First-principles data

HSE06 hybrid DFT predicts that monoclinic ScSbS3 [P21/m] has a calculated band gap of 1.41 eV. HSE06 hybrid DFT predicts that LiCu2PS4 [Pmn21] has a calculated band gap of 2.77 eV. r2SCAN meta-GGA predicts that TmCuW2O8 [P2/c] (remark: 4f levels left out) has a calculated band gap of 1.10 eV. r²SCANh gives Zn15SnSi8O32 [P1] a calculated band gap of 2.44 eV. r²SCAN+rVV10 predicts that iridarsenite (iridium diarsenide) has a calculated band gap of 0.92 eV. When IrAs2 (P21/c) is measured, the optical gap is 1.0 eV (arsenopyrite type, powder, 298 K, approximate value, diffuse reflectance). HSE06 hybrid DFT predicts that SmInS3 [Pnma] (remark: 4f levels left out) has a calculated band gap of 1.67 eV. HSE06 hybrid DFT gives monoclinic Cu2HgSiSe2S2 [C2] a calculated band gap of 1.21 eV. HSE06 hybrid DFT gives α-potassium gadolinium tungstate a calculated band gap of 5.23 eV. In experiments on it, the band gap is 4.3 eV (single crystal). HSE06 hybrid DFT predicts that stannite copper zinc germanium sulfide has a calculated band gap of 1.64 eV. Experiment gives it a band gap of 2.25 eV (stannite, 300 K, direct). HSE06 hybrid DFT predicts that rhombohedral GaVF6 [R-3] has a calculated band gap of 3.73 eV. HSE06 hybrid DFT predicts that monoclinic rubidium lanthanum tungstate [C2/m] has a calculated band gap of 5.22 eV. r²SCAN+rVV10 predicts that cubic HgCd7Te8 [F-43m] has a calculated band gap of 0.86 eV. HSE06 hybrid DFT gives delta-aluminum hydroxide a calculated band gap of 7.90 eV. HSE06 hybrid DFT gives wurtzite-stannite Li2CdGeS4 a calculated band gap of 3.46 eV. Experimentally, it has a band gap of 3.15 eV. HSE06 hybrid DFT predicts that triclinic K3SnO3(NH2) [P-1] has a calculated band gap of 4.22 eV. r2SCAN meta-GGA predicts that tetragonal Pt5AgAs [P4/mmm] has a calculated band gap of 0.00 eV.